{"formula": "trigonal V3Mo2Cr4", "sg": "P-3m1", "case": "P = 5 GPa", "xc": "DFT (r2SCAN)", "cell parameter a [Å]": 4.144, "unit cell dimension c [Å]": 7.642, "crystallographic density Dx [g cm⁻³]": 8.076, "average nearest-neighbour interatomic distance [Å]": 2.503, "smallest first-neighbour distance of molybdenum [Å]": 2.530, "longest Mo–X distance (X = first-shell neighbor) [Å]": 2.923}
{"formula": "SnCd5S3Te3", "sg": "Cm", "xc": "DFT (PBEsol)", "atomic volume [A^3/atom]": 24.2}
{"formula": "monoclinic InSbSTe2", "sg": "Cm", "xc": "LAK", "remark": "doubtful: it includes the strain energy of another functional's geometry", "ΔHf [eV/atom]": 0.08}
{"formula": "rhombohedral SrMoF6", "sg": "R-3", "xc": "CHGNet 0.3.0 (machine-learned potential)", "bulk modulus [GPa]": 16}
{"formula": "monoclinic Ca2NbN3", "sg": "C2/c", "case": "-1% (010) biaxial strain", "xc": "DFT (PBEsol)", "electron effective mass [m0]": 0.99}
{"formula": "CuAl8", "sg": "I4/mmm", "xc": "HSEsol", "atomic volume [A^3/atom]": 15.5}
{"formula": "tetragonal Pd8Li", "sg": "I4/mmm", "xc": "r²SCAN+rVV10", "calculated Eg [eV]": 0.00}
{"formula": "rhombohedral Sc3Ga2Al2N7", "sg": "R3m", "xc": "BEEF-vdW", "electron effective mass [m0]": 0.42}
{"formula": "MoAu5", "sg": "P2/m", "case": "-1.6% biaxial strain in the (001) plane", "xc": "DFT (PBEsol)", "cell parameter a [Å]": 4.200, "b lattice parameter [Å]": 3.974, "unit cell dimension c [Å]": 6.377, "crystallographic density Dx [g cm⁻³]": 17.85, "average nearest-neighbour interatomic distance [Å]": 2.799, "smallest first-neighbour distance of molybdenum [Å]": 2.798}
{"formula": "tetragonal SrMg4Ge3", "sg": "P4/mmm", "xc": "DFT (r2SCAN)", "crystallographic density Dx [g cm⁻³]": 3.701, "average nearest-neighbour interatomic distance [Å]": 2.781, "cell parameter a [Å]": 4.538, "unit cell dimension c [Å]": 8.776, "mean Mg-site bond distance (CN = 4) [Å]": 2.751}
{"formula": "orthorhombic Ru3Si2B2", "sg": "Cmmm", "xc": "r²SCAN+SOC", "near-Fermi-level density of states (DOS, window half-width ≈ 0.2 eV) [states/eV per atom]": 0.285}
{"formula": "orthorhombic RuCo6Ni2", "sg": "Immm", "xc": "MACE-MPA-0 (machine-learned potential)", "remark": "without LO-TO splitting", "highest phonon wavenumber at q = 0 (without LO–TO splitting) [cm^-1]": 243}
{"formula": "In3Ga2AlP6", "sg": "Pm", "xc": "HSE06@PBE", "calculated Eg [eV]": 1.90}
{"formula": "tetragonal HfPd6Sn", "sg": "P4/mmm", "xc": "hybrid DFT (HSE06)", "near-Fermi-level density of states (DOS, window half-width ≈ 0.2 eV) [states/eV per atom]": 0.158}
{"formula": "monoclinic C10H8As3O6Nb", "sg": "C2", "xc": "r²SCAN+D3(BJ)", "electron effective mass [m0]": 1.03}
{"formula": "monoclinic C5H8F4N2O", "sg": "C2/c", "case": "P = 2 GPa", "expt.": "C5H8F4N2O (C2/c): a = 10.33, b = 10.607, c = 6.864 Å (93 K, on the paper's own axes)", "xc": "r²SCAN+D3(BJ)", "cell parameter a [Å]": 9.726, "b lattice parameter [Å]": 10.30, "unit cell dimension c [Å]": 6.550, "crystallographic density Dx [g cm⁻³]": 1.992, "average nearest-neighbour interatomic distance [Å]": 1.226, "smallest first-neighbour distance of carbon [Å]": 1.088}
{"formula": "tetragonal Ca2Ir4ZnSi3", "sg": "P-4m2", "xc": "vdW-DF3-opt2", "remark": "doubtful: it includes the strain energy of another functional's geometry", "ΔHf [eV/atom]": -0.80}
{"formula": "tetragonal Pt4CoCuAl6", "sg": "I4/mmm", "case": "+0.5% (001) biaxial strain", "xc": "TASK", "near-Fermi-level density of states (DOS, window half-width ≈ 0.4 eV) [states/eV per atom]": 0.307}
{"formula": "Mg6Te5Se", "sg": "C2/m", "case": "+3.6% shear strain between [001] and [010]", "xc": "revTPSS", "harmonic mean of the directional hole effective masses [m0]": 0.326}
{"formula": "triclinic C6H6Cl2N2O", "sg": "P-1", "xc": "DD-RSH-CAM", "calculated Eg [eV]": 5.90}
{"formula": "rhombohedral Ti2InN", "sg": "R-3m", "xc": "DFT (r2SCAN)", "near-Fermi-level density of states (DOS, window half-width ≈ 0.2 eV) [states/eV per atom]": 0.586, "average vF [10⁵ m/s]": 2.644, "GH [GPa]": 83.12, "Young's modulus (Voigt–Reuss–Hill average) [GPa]": 209.4, "elastic stiffness coefficient c11 [GPa]": 259.8, "elastic stiffness coefficient c12 [GPa]": 53.41}
{"formula": "CsScSSe", "sg": "R3m", "xc": "DFT (r2SCAN)", "harmonic mean of the directional hole effective masses [m0]": 0.493, "GH [GPa]": 28.48, "Young's modulus (Voigt–Reuss–Hill average) [GPa]": 70.91, "elastic stiffness coefficient c11 [GPa]": 84.46, "elastic stiffness coefficient c12 [GPa]": 24.92}
{"formula": "tetragonal UCo2Ge2", "sg": "I4/mmm", "case": "(001) in-plane biaxial strain of +2.4%, no out-of-plane cell relaxation", "xc": "DFT (r2SCAN)", "remark": "doubtful", "energy relative to the unstrained structure [meV/atom]": 14.13, "half-trace of the in-plane stress tensor (compression negative) [GPa]": 5.548}
{"formula": "orthorhombic Ni3Fe", "sg": "Pmmn", "case": "(001) in-plane biaxial strain of -3%, no out-of-plane cell relaxation", "xc": "DFT (PBEsol)", "calculated Eg [eV]": 0.00}
{"formula": "rhombohedral RuGaF6", "sg": "R-3", "xc": "hybrid DFT (HSE06)", "ΔHf [eV/atom]": -2.31}
{"formula": "rhombohedral CaInSbSe", "sg": "R3m", "xc": "rMS-RPBEl", "calculated Eg^dir [eV]": 0.537}
{"formula": "tetragonal Ba2Sr2Se3Te", "sg": "I4/mmm", "case": "P = 6 GPa", "xc": "hybrid DFT (HSE06)", "electron effective mass [m0]": 0.35}
{"formula": "TiNbSnS6", "sg": "P-31c", "xc": "r²SCAN+D3(BJ)", "ΔHf [eV/atom]": -1.06}
{"formula": "C40 TiSi2", "sg": "P6_222", "case": "+2% (10-10) biaxial strain", "xc": "DFT (r2SCAN)", "near-Fermi-level density of states (DOS, window half-width ≈ 0.2 eV) [states/eV per atom]": 0.383, "energy relative to the unstrained structure [meV/atom]": 13.35, "half-trace of the in-plane stress tensor (compression negative) [GPa]": 7.428}
{"formula": "tetragonal PbTaNO2", "sg": "P4/mmm", "xc": "DFT-LDA", "bulk modulus [GPa]": 228}
{"formula": "orthorhombic Fe3Al5", "sg": "Cmmm", "xc": "DFT (PBEsol)", "atomic volume [A^3/atom]": 12.4}
{"formula": "orthorhombic Mg3HgSe4", "sg": "Pmm2", "xc": "DFT (r2SCAN)", "ΔHf [eV/atom]": -1.16}